Calculated properties

1. Ga4TeSeS2 (P3m1), +0.8% biaxial strain in the (0001) plane: HSE06@PBE computed min. direct gap 1.046 eV
2. Au2ZnSiS4 (I-42m): DFT-LDA computed min. direct gap 0.190 eV
3. In2AlP2Sb (Imm2), under uniaxial strain of +2% in the [001] direction: r2SCAN meta-GGA computed min. direct gap 0.600 eV
4. Na2Zn3Te4 (P-43m), under biaxial strain of +0.5% in the (111) plane: HSE06@PBE computed min. direct gap 1.850 eV
5. elemental selenium (Se) (R-3): PBE0@PBE computed min. direct gap 2.887 eV; vs experiment: Se (P3221): smallest direct gap = 1.95 eV (at an unstated temperature)
6. trilithium antimonide (Li3Sb) (Fm-3m), under biaxial strain of -2.4% in the (111) plane: B3LYP computed min. direct gap 3.649 eV; vs experiment: Li3Sb (Fm-3m): smallest direct gap = 3.1 eV (film, optical)
7. rutile germanium(IV) oxide (P42/mnm), under biaxial strain of +2.4% in the (001) plane: GW (G0W0@PBE) computed min. direct gap 3.376 eV; vs experiment: unstrained GeO2 (rutile, P42/mnm): band gap = 4.6 eV (single crystal, spectroscopic ellipsometry)
8. 1T-hafnium(IV) selenide: PBE+D3(BJ) computed min. direct gap 1.382 eV; vs experiment: smallest direct gap = 2.02 eV (1T, reflectivity)
9. zirconium chloride (ZrCl4) (P2/c): DFT (PBE) computed min. direct gap 3.602 eV
10. cuprite-type disilver oxide: HSE06 hybrid DFT computed min. direct gap 1.283 eV; vs experiment: band gap = 1.2 eV (300 K)
11. Ruddlesden-Popper Sr2ZrO4 (I4/mmm): revPBE computed min. direct gap 3.399 eV
12. ordered In0.5Ga0.5N (R-3m): HSE06@PBE computed min. direct gap 1.355 eV; vs experiment: In0.5Ga0.5N (alloy, wurtzite, P63mc): band gap = 1.75 eV (film, 295 K, optical absorption)
13. ordered SnGeTe2.25S0.75 (P1): LAK computed min. direct gap 0.734 eV
14. Sc3InAlN5 (R3m), +2% uniaxial strain along [1-100], other dimensions held: DFT (PBE) computed min. direct gap 1.622 eV
15. GaAlN2 (Pm): HSE06@PBE computed min. direct gap 3.645 eV
16. In5GaSe5S (P3m1): PBE+D3(BJ) computed min. direct gap 0.253 eV
17. LiNb2AgO6 (R32): DFT (PBEsol) computed min. direct gap 1.337 eV
18. ordered Sn0.25Si0.75O2 (Pmmm), under biaxial strain of +2% in the (001) plane: PBE0@PBE computed min. direct gap 5.253 eV
19. ScAl3O6 (P-3m1): HSE06 hybrid DFT computed min. direct gap 6.059 eV
20. ZrPtS4 (C2/m), under biaxial strain of -1.5% in the (100) plane: HSE06@PBE computed min. direct gap 1.460 eV
21. hexagonal lanthanum sesquioxide (P-3m1): PBE0 computed min. direct gap 6.238 eV; vs experiment: La2O3 (C-form, Ia-3): optical gap = 5.6 eV (film, onset of strong absorption, UV absorption edge)
22. ordered Ga0.6Al0.4Sb (R3m), under an applied pressure of 6 GPa: rVV10 computed min. direct gap 0.474 eV; vs experiment: Ga0.6Al0.4Sb (alloy, F-43m): band gap = 1.16 eV (300 K, cast ingot, p-type 8.6e17 to 2.8e18 cm-3, optical)
23. zirconium disulphide (ZrS2) (P-3m1), under biaxial strain of -1.5% in the (0001) plane: B3LYP computed min. direct gap 2.662 eV
24. HgPSe3 (C2/m), -1% biaxial strain in the (001) plane: PBE0@PBE computed min. direct gap 2.072 eV
25. ordered PbS0.5Se0.5 (Pmm2): DFT (PBEsol) (remark: doubtful: the gap is so narrow that the bands may be crossed or inverted) computed min. direct gap 0.075 eV; vs experiment: PbS0.5Se0.5 (alloy, Fm-3m): band gap = 0.33 eV (300 K)
26. ordered Mg0.75Zn0.25O (P-43m), under biaxial strain of -1% in the (001) plane: HSE06@PBE computed min. direct gap 4.319 eV
27. tetragonal perovskite barium metatitanate: DFT-LDA computed min. direct gap 2.018 eV; vs experiment: smallest direct gap = 3.05 eV (tetragonal, single crystal, 298 K, from k^2 extrapolation, optical absorption edge)
28. HfZrO4 (Cmmm), +1.6% uniaxial strain along [001]: HSE06@PBE computed min. direct gap 5.660 eV
29. CuPt-ordered InP0.5As0.5: HSE06 hybrid DFT computed min. direct gap 0.907 eV
30. LuScAl2O6 (P4/mmm): r2SCAN+rVV10 computed min. direct gap 2.463 eV
31. zinc-blende aluminum monophosphide (F-43m), under biaxial strain of +2% in the (111) plane: HSE06@PBE computed min. direct gap 3.664 eV; vs experiment: unstrained AlP (F-43m): smallest direct gap = 3.62 eV (experimental value from Madelung's handbook)
32. AuGaF4 (Cmmm), keeping the AuScF4 lattice: B3LYP computed min. direct gap 2.391 eV